Computed values

compound, space group, case, measured, functional, remark, result
HfZrCN, "R3m, No. 160", -, -, GGA-PBEsol, -, a-axis lattice constant 3.241 Å; unit-cell edge length c 15.89 Å; density ρ 10.20 g/cc; average nearest-neighbor distance 2.281 Å; minimum first-shell coordination distance d_min of N 2.281 Å; longest center-to-vertex distance in the N coordination polyhedron 2.318 Å
Fe2IrPd2Ni3, "Pmm2, No. 25", -, -, GGA-PBE, -, density ρ 11.16 g/cc; average nearest-neighbor distance 2.538 Å; a-axis lattice constant 3.744 Å; unit cell dimension b 3.818 Å; unit-cell edge length c 7.208 Å; average nearest-neighbor distance at the 12-coordinate Ir site 2.679 Å
ordered NiSi0.25Ge0.75, "Pm, No. 6", +1.6% (010) biaxial strain, -, GGA-PBE, doubtful, total energy per atom referenced to zero strain 3.229 meV atom⁻¹
MoVS4, "P-3m1, No. 164", -, -, PBE+D3(BJ), -, electronic DOS in a window of about ±0.4 eV centered on the Fermi energy 0.275 states/eV per atom; spin polarisation in the vicinity of the Fermi level -18.00 %; largest on-site spin moment 0.716 Bohr magnetons
bcc V, -, -, "plasma energy = 5.29 eV (from infrared Drude fit, optical)", GGA-PBE, -, electronic DOS in a window of about ±0.2 eV centered on the Fermi energy 1.715 states/eV per atom; Fermi velocity averaged over the Fermi surface 4.082 10⁵ m/s; intraband plasma frequency ωp (isotropic average) 8.406 eV; direction-averaged ρλ 3.376 10⁻¹⁶ Ω m²
AuAlSSe, "Pmn21, No. 31", -, -, MACE-MPA-0 (machine-learned potential), -, V/N 21 Å^3/atom
Ge2ZrSiO6, "Amm2, No. 38", -, -, HSE06@PBE, -, calculated band gap 3.6 eV
Ge2Sb2STe4, "R3m, No. 160", -, -, rev-vdW-DF2, -, density ρ 5.913 g/cc; average nearest-neighbor distance 2.887 Å; a-axis lattice constant 4.155 Å; unit-cell edge length c 52.48 Å; average nearest-neighbor distance at the 6-coordinate Sb site 3.083 Å
rock-salt ScS, -, -, volume = 17.23 Å³/atom (diffraction), PET-OMat-S (machine-learned potential), -, V/N 18 Å^3/atom
DySnPBr, "R3m, No. 160", -, -, rVV10, -, E_f -1.2 eV atom⁻¹
ordered HgS0.5Te0.25Se0.25, "P-4m2, No. 115", +3.6% (110) biaxial strain, -, B3LYP, "doubtful: the step to a band edge, which was taken from another method's bands, may not hold here", calculated band gap 0.5 eV
MnFeBr4, -, "sheet, +4% uniaxial strain in its plane, at right angles to a shortest lattice vector", -, r²SCAN, -, valence band maximum below the vacuum level 5.5 eV
A15 Cr3Pt, -, initial structure: P42/mmc, -, vdW-DF-C09, -, electronic DOS in a window of about ±0.2 eV centered on the Fermi energy 1.473 states/eV per atom
In2SeS, -, sheet, -, GGA-PBEsol, doubtful, EA 4.6 eV
SrPSe3, "P21/c, No. 14", -1.5% (001) biaxial strain, -, GGA-PBE, -, calculated band gap 2.2 eV
CuAsCl4, "C2/m, No. 12", -, -, PBE+D3(BJ), doubtful, direction-averaged hole mass mh (harmonic mean) 2.139 m0
C11Si, "Cm, No. 8", -, -, GGA-PBE, -, V/N 7 Å^3/atom
SnSSe, -, "two-dimensional crystal, +0.75% in-plane uniaxial strain perpendicular to the shortest lattice vector", -, rev-vdW-DF2, -, EA 5.6 eV
MoS2, -, "two-dimensional crystal, uniaxial Δa/a0 = +1.5%, with a the shortest lattice vector", -, GGA-PBE, -, electron effective mass m* 0.44 m0
W3Pt2Si4, "C2/m, No. 12", -, -, r²SCAN, -, E_f 0.0 eV atom⁻¹
TaCoAl2, "Fmmm, No. 69", "ε_[010] = +0.8%, uniaxial", -, GGA-PBEsol, -, total magnetic moment per atom 0.0 μ_B/atom
ordered W0.5Mo0.5O3, "P4mm, No. 99", -, -, r²SCAN, -, lowest zone-center optical phonon frequency (negative if imaginary) -225.1 cm-1
CaPbHf2O6, "P4/mmm, No. 123", -, -, GGA-PBEsol, doubtful, electron effective mass m* 0.47 m0
VTaC2, "R-3m, No. 166", -, -, GGA-PBEsol, -, V/N 10 Å^3/atom